DFT results

We ran GGA-PBEsol on AlInCu2O4 (C2/m) (-0.5% (001) biaxial strain) and found that its lowest zone-center optical phonon frequency (negative if imaginary) is 104.8 cm⁻¹.
When Nb2SiN (P4/mmm) (under +2.25% shear between [110] and [001]) is calculated with PET-OMAD-S (machine-learned potential), the E(ε) − E(0) is 1.156 meV/atom and the shear stress component is 1.196 GPa.
When SnSi7 (Pm) is calculated with PET-OMat-S (machine-learned potential), the cell volume per atom is 22.1 Å³/atom.
When ZrFe2SrO6 (P4/mmm) (at a pressure of 16 GPa) is calculated with r²SCAN, the calculated electronic band gap is 0.00 eV.
When AuAgSr2P2 (P-6m2) is calculated with GGA-PBE, the cell volume per atom is 23.8 Å³/atom.
We ran GGA-PBEsol on NiPdCo (P3m1) (+3% (11-20) biaxial strain) and found that its cell volume per atom is 12.5 Å³/atom.
When a sheet of CdZnCl4 (+1% biaxial strain in its plane) is calculated with HSE, the E_vac − E_CBM is 3.44 eV.
When LiAgCl2 (R-3m) is calculated with PBE+D3(BJ), the compression modulus is 41 GPa.
When Ga3AlP4 (P-43m) (-1.5% (001) biaxial strain) is calculated with GGA-PBEsol (remark: without LO-TO splitting), the highest optical phonon frequency at Γ is 442 cm⁻¹.
When Mn2KAs2 (I4/mmm) is calculated with GGA-PBE (remark: not the ground state), the electronic density of states near the Fermi level (within about 0.2 eV) is 0.650 states/eV per atom, the spin polarization P close to the Fermi level is -55.52 % and the highest spin magnetic moment among all atomic sites is 1.959 μB.
We ran LDA on a 2D form of ScInSTe2 (remark: without LO-TO splitting) and found that its highest optical phonon frequency at Γ is 281 cm⁻¹.
When PtTaS2Se2 (P-3m1) (+0.5% (0001) biaxial strain) is calculated with PBE+D3(BJ), the electronic density of states near the Fermi level (within about 0.2 eV) is 0.344 states/eV per atom, the E(ε) − E(0) is 0.539 meV/atom and the mean in-plane stress (negative in compression) is 0.929 GPa.
We ran GGA-PBEsol on ScAlO3 (R3) (R3 order with 62% unlike pairs) and found that its energy relative to the R32 ordering with 75% unlike pairs is -3.514 meV/atom.
We ran GGA-PBEsol on In3Ga2P2As3 (R3m) (+1% biaxial strain in the (0001) plane) and found that its cell volume per atom is 25.2 Å³/atom.
We ran SevenNet-l3i5+D3(BJ) (machine-learned potential) on W3MoSe6Te2 (Pm) and found that its cell volume per atom is 21.2 Å³/atom.
When Nb3Ta2As5 (C2/m) (at a pressure of 6 GPa) is calculated with r²SCAN, the electronic density of states near the Fermi level (within about 0.2 eV) is 0.530 states/eV per atom.
When MAX-phase GaV2N (uniaxial strain ε = -2% along [0001]) is calculated with AM05, the electronic density of states near the Fermi level (within about 0.2 eV) is 0.739 states/eV per atom.
We ran HSE on rock-salt ZnO (Fm-3m) ((001) plane strained biaxially by +1%, remaining dimensions unchanged) and found that its calculated lowest direct band-gap energy E_dir is 3.717 eV. When unstrained ZnO (P63mc) is measured, the band gap is 3.44 eV (0 K).
We ran PBE+D3(BJ) on Al3GaAs4 (P-43m) (-1.5% biaxial strain in the (111) plane) and found that its calculated lowest direct band-gap energy E_dir is 1.222 eV. Experimentally, unstrained Ga0.25Al0.75As (alloy, F-43m) has a smallest direct gap of 2.42 eV (300 K, Schottky barrier photoresponse).
When Zr2BiLiSe6 (Pmm2) (at a pressure of 1.5 GPa) is calculated with LDA (remark: doubtful: the gap is so narrow that the bands may be inverted), the hole conductivity effective mass (directional harmonic mean) is 0.589 m0.
We ran PET-OMat-S (machine-learned potential) on LuLaS3 (P3m1) (remark: without LO-TO splitting) and found that its highest optical phonon frequency at Γ is 279 cm⁻¹.
When TiNb3O8 (P-43m) (in the unit cell of Hf3TiO8) is calculated with GGA-PBEsol, the average nearest-neighbor distance ⟨dNN⟩ is 1.980 Å and the mean Nb-site bond distance (CN = 8) is 2.180 Å.
We ran r²SCAN on NiW2 (Fm-3m) and found that its E_f is 0.84 eV atom⁻¹.
We ran GGA-PBEsol on GaFe2Mn (I4/mmm) (+0.75% (001) biaxial strain) and found that its a-axis lattice constant is 3.968 Å, its unit-cell parameter c is 5.648 Å, its volumetric mass density is 8.829 g cm⁻³, its average nearest-neighbor distance ⟨dNN⟩ is 2.435 Å, its shortest Fe–neighbor distance in the first coordination shell is 2.435 Å and its longest Fe bond length in the first coordination shell is 2.435 Å.
We ran r²SCAN on SnWS4 (P-3m1) (in the unit cell of WReS4) and found that its calculated electronic band gap is 0.00 eV.
We ran MACE-MPA-0+D3(BJ) (machine-learned potential) on HfPtS2Se2 (P2/m) (+1.12% shear strain between [001] and [010]) and found that its E(ε) − E(0) is 0.205 meV/atom and its shear stress component is 0.272 GPa.
When Ni2PdTiSi4 (Pm) (-2% (001) biaxial strain) is calculated with revPBE, the cell volume per atom is 13.8 Å³/atom.
When Tl (Im-3m) is calculated with rev-vdW-DF2, the compression modulus is 30 GPa. As measured, Tl (P63/mmc) has a bulk modulus of 35.9 GPa (298 K, isothermal).
When Sn3SiO8 (Immm) (atomic ordering with Immm symmetry) is calculated with GGA-PBEsol, the a-axis lattice constant is 6.157 Å, the unit-cell edge length b is 6.552 Å, the unit-cell parameter c is 6.563 Å, the volumetric mass density is 6.425 g cm⁻³ and the average nearest-neighbor distance ⟨dNN⟩ is 1.906 Å.
When Nb2Ti4C3N3 (Pm) (-0.8% (001) biaxial strain) is calculated with GGA-PBEsol, the cell volume per atom is 9.9 Å³/atom.
When PtCo3Fe4 (Cmmm) is calculated with GGA-PBE, the electronic density of states near the Fermi level (within about 0.2 eV) is 0.990 states/eV per atom, the spin polarization P close to the Fermi level is -69.63 % and the highest spin magnetic moment among all atomic sites is 2.815 μB.
When chalcopyrite GaCuSe2 (uniaxial strain ε = +1% along [110]) is calculated with revPBE+D3(BJ), the cell volume per atom is 21.6 Å³/atom. When unstrained GaCuSe2 (I-42d) is measured, the volume is 21.76 Å³/atom (293 K, diffraction).